Computed values

We ran HSE06 hybrid DFT on As4 Ga4 S1 Zn1 in R3m and found that its lattice constant a is 3.992 Å, its cell parameter along the c axis is 48.78 Å, its D_calc is 5.003 g/cm3, its mean nearest-neighbour distance is 2.416 Å and its shortest interatomic distance d_min is 2.322 Å. We ran HSE06 hybrid DFT on the point defect Cu_{Zn} in Cr1 O5 P1 Zn1 in P-1 (1 of 4 replaced) and found that its lattice constant a is 5.308 Å, its unit-cell edge length b is 5.364 Å, its cell parameter along the c axis is 7.131 Å, its average distance from the impurity site to the 3 nearest atoms is 1.997 Å and its volume change per atom is -0.741 %. When Ba2 Br1 In1 O3 in P4/nmm is calculated with HSE06 hybrid DFT, the lattice constant a is 4.249 Å and the cell parameter along the c axis is 15.77 Å. When Ba2SiO4 in P21/m is calculated with HSE06 hybrid DFT, the lattice constant a is 5.843 Å, the unit-cell edge length b is 5.721 Å and the cell parameter along the c axis is 7.789 Å. We ran r2SCAN meta-GGA on W2Rh9Zn in P4/mmm and found that its lattice constant a is 3.827 Å and its cell parameter along the c axis is 11.45 Å. When Ag1 Au1 Hf2 Zr4 in P4/mmm is calculated with r2SCAN meta-GGA, the lattice constant a is 3.201 Å, the cell parameter along the c axis is 8.305 Å, the D_calc is 10.02 g/cm3, the mean nearest-neighbour distance is 3.040 Å, the Ag–neighbour distance averaged over the 12 closest atoms is 3.073 Å and the Au–neighbour distance averaged over the 12 closest atoms is 3.073 Å. We ran r2SCAN meta-GGA on ordered Sn0.25Si0.25Ge0.5 in P-3m1 and found that its lattice constant a is 4.135 Å, its cell parameter along the c axis is 13.54 Å, its D_calc is 4.838 g/cm3, its mean nearest-neighbour distance is 2.467 Å and its closest contact distance among atoms other than hydrogen is 2.336 Å. We ran HSE06 hybrid DFT on the point defect As_{S} in Rb3 S2 Se2 Ta1 in Fmm2 (As doping level: 12.5%) and found that its lattice constant a is 10.48 Å, its unit-cell edge length b is 12.82 Å, its cell parameter along the c axis is 8.552 Å, its ⟨dNN⟩ at the dopant site is 2.455 Å and its volume change per atom is 1.074 %. When Mo1 Rh1 Zr2 in Fm-3m is calculated with r2SCAN meta-GGA, the lattice constant a is 6.589 Å, the D_calc is 8.853 g/cm3, the mean nearest-neighbour distance is 2.853 Å and the shortest interatomic distance d_min is 2.853 Å. Measurements on Br1 Nd1 S1 (P21/c) find a = 6.94, c = 6.91 Å (diffraction, on the paper's own axes) and a density of 5.1 g/cm³ (monoclinic, X-ray density). When Br1 Nd1 S1 in P21/c is calculated with DFT (PBEsol), the lattice constant a is 6.924 Å, the unit-cell edge length b is 6.974 Å, the cell parameter along the c axis is 6.797 Å, the D_calc is 5.273 g/cm3, the mean nearest-neighbour distance is 2.835 Å and the conventional unit cell angle β is 100.5 °. When the point defect Se_{O} (site 3 of 3) in La2 O6 Ti1 Zn1 in P21/c (1 of 24 replaced) is calculated with HSE06 hybrid DFT, the lattice constant a is 5.616 Å, the unit-cell edge length b is 5.816 Å, the cell parameter along the c axis is 9.784 Å, the average distance from the impurity site to the 2 nearest atoms is 2.372 Å and the volume change per atom is 5.226 %. We ran r2SCAN meta-GGA on the point defect Os_{Rh} in Ba1 O6 Rh1 Sb1 in P312 (1 of 6 replaced) and found that its lattice constant a is 5.279 Å, its cell parameter along the c axis is 5.752 Å, its average distance from the impurity site to the 6 nearest atoms is 1.897 Å and its volume change per atom is 0.022 %. We ran HSE06 hybrid DFT on the point defect As_{Sb} in Au3 Lu3 Sb4 in I-43d (1 of 16 replaced) and found that its lattice constant a is 9.772 Å, its average distance from the impurity site to the 3 nearest atoms is 2.669 Å and its volume change per atom is -0.703 %. When the point defect Au_{Ag} (next to 6 Ag and 6 Al) in Ag2 Al5 Ni1 in R3m (1 of 8 replaced) is calculated with r2SCAN meta-GGA, the lattice constant a is 2.862 Å, the cell parameter along the c axis is 52.25 Å, the average distance from the impurity site to the 12 nearest atoms is 2.821 Å and the volume change per atom is 0.029 %. When the point defect Y_{Nb} in cubic NbC (1 of 27 replaced) is calculated with r2SCAN meta-GGA, the lattice constant a is 4.499 Å, the average distance from the impurity site to the 6 nearest atoms is 2.344 Å and the volume change per atom is 1.150 %. We ran DFT (PBEsol) on Mo substituting for Cr in CrPd9Ag2 in P4/mmm (1 in 4) (remark: not the ground state) and found that its lattice constant a is 3.899 Å, its cell parameter along the c axis is 11.65 Å, its average distance from the impurity site to the 12 nearest atoms is 2.703 Å and its volume change per atom is 0.340 %. Measurements on Ge2 Mn2 Y1 (I4/mmm) find a = 3.994, c = 10.865 Å (polycrystal, 300 K, powder X-ray diffraction) and a density of 6.63 g/cm³ (ThCr2Si2 type, powder, 293 K, from lattice constants, neutron diffraction). When Ge2 Mn2 Y1 in I4/mmm is calculated with DFT (PBEsol), the lattice constant a is 3.885 Å, the cell parameter along the c axis is 10.67 Å, the D_calc is 7.096 g/cm3, the mean nearest-neighbour distance is 2.517 Å and the shortest interatomic distance d_min is 2.389 Å. When a vanadium-for-Mo substitution (site 2 of 3) in Mo3 S2 Se6 W1 in Pmm2 (1 of 6 replaced) is calculated with r2SCAN+rVV10, the lattice constant a is 3.278 Å, the unit-cell edge length b is 12.77 Å, the cell parameter along the c axis is 5.680 Å, the average distance from the impurity site to the 6 nearest atoms is 2.440 Å and the volume change per atom is -1.045 %. We ran DFT (PBEsol) on As3 N1 Sn2 Zn2 in P1 and found that its lattice constant a is 5.554 Å, its unit-cell edge length b is 5.618 Å, its cell parameter along the c axis is 6.750 Å, its D_calc is 5.867 g/cm3, its mean nearest-neighbour distance is 2.218 Å and its N–neighbour distance averaged over the 4 closest atoms is 2.082 Å. When Mo3WS8 in Imm2 is calculated with r2SCAN+D3(BJ), the lattice constant a is 3.169 Å, the unit-cell edge length b is 24.71 Å, the cell parameter along the c axis is 5.489 Å, the D_calc is 5.625 g/cm3, the mean nearest-neighbour distance is 2.400 Å and the S–neighbour distance averaged over the 3 closest atoms is 2.401 Å. We ran r2SCAN meta-GGA on Ag substituting for Mg in MgZnSe2 in I-42d (1 in 8) and found that its lattice constant a is 5.787 Å, its cell parameter along the c axis is 11.68 Å, its average distance from the impurity site to the 4 nearest atoms is 2.617 Å and its volume change per atom is 0.062 %. When the point defect Cd_{Sn} in Ga3 Pt4 Sn1 Sr2 in P-4m2 (1 of 4 replaced) is calculated with r2SCAN meta-GGA, the lattice constant a is 4.460 Å, the cell parameter along the c axis is 10.35 Å, the average distance from the impurity site to the 4 nearest atoms is 2.712 Å and the volume change per atom is -0.092 %. When Tl2HSBr in P21/m is calculated with r2SCAN meta-GGA, the lattice constant a is 6.607 Å, the unit-cell edge length b is 4.662 Å, the cell parameter along the c axis is 9.396 Å, the D_calc is 6.376 g/cm3, the mean nearest-neighbour distance is 2.395 Å and the conventional unit cell angle β is 110.1 °. When Sc8 Se1 in P-62m is calculated with r2SCAN meta-GGA, the lattice constant a is 8.325 Å, the cell parameter along the c axis is 3.514 Å, the D_calc is 3.454 g/cm3, the mean nearest-neighbour distance is 2.971 Å and the Se–neighbour distance averaged over the 6 closest atoms is 2.806 Å. We ran r2SCAN+rVV10 on Ag2 I6 Tc1 in R-3 and found that its lattice constant a is 7.257 Å, its cell parameter along the c axis is 18.72 Å, its D_calc is 6.275 g/cm3, its mean nearest-neighbour distance is 2.768 Å and its mean spacing of neighbouring layers is 6.239 Å. In experiments on B6 Cl1 K3 O10 (R3m), a = 10.062, c = 8.836 Å (293 K, diffraction). When B6 Cl1 K3 O10 in R3m is calculated with r2SCAN meta-GGA, the lattice constant a is 10.07 Å and the cell parameter along the c axis is 8.868 Å. When Al1 Cs1 Te3 in P21/c is calculated with HSE06 hybrid DFT, the lattice constant a is 8.358 Å, the unit-cell edge length b is 14.14 Å and the cell parameter along the c axis is 7.387 Å. In the lab, HfSb (P213) shows a = 5.59 Å (FeSi type (B20)). When HfSb in P213 is calculated with r2SCAN meta-GGA, the lattice constant a is 5.611 Å. When the point defect Fe_{Zr} in CdI2-type ZrTe2 (1 of 9 replaced) is calculated with r2SCAN+rVV10, the lattice constant a is 3.972 Å, the cell parameter along the c axis is 6.713 Å, the average distance from the impurity site to the 6 nearest atoms is 2.808 Å and the volume change per atom is -0.943 %. In experiments on LaVO4 (P21/c), b = 7.276, c = 6.724 Å (monoclinic monazite, 300 K, P21/n setting, powder XRD, on the paper's own axes). We ran HSE06 hybrid DFT on LaVO4 in P21/c and found that its lattice constant a is 6.711 Å, its unit-cell edge length b is 7.282 Å, its cell parameter along the c axis is 8.393 Å and its conventional unit cell angle β is 125.6 °. When the point defect N_{O} (site 7 of 8) in Ge2 Hf1 O8 Ti1 in Pm (1 of 32 replaced) is calculated with HSE06 hybrid DFT, the lattice constant a is 4.553 Å, the unit-cell edge length b is 2.987 Å, the cell parameter along the c axis is 9.171 Å, the average distance from the impurity site to the 3 nearest atoms is 2.029 Å and the volume change per atom is 0.583 %. When Al5 Ga1 In1 P7 in R3m is calculated with r2SCAN meta-GGA, the lattice constant a is 3.912 Å and the cell parameter along the c axis is 67.20 Å.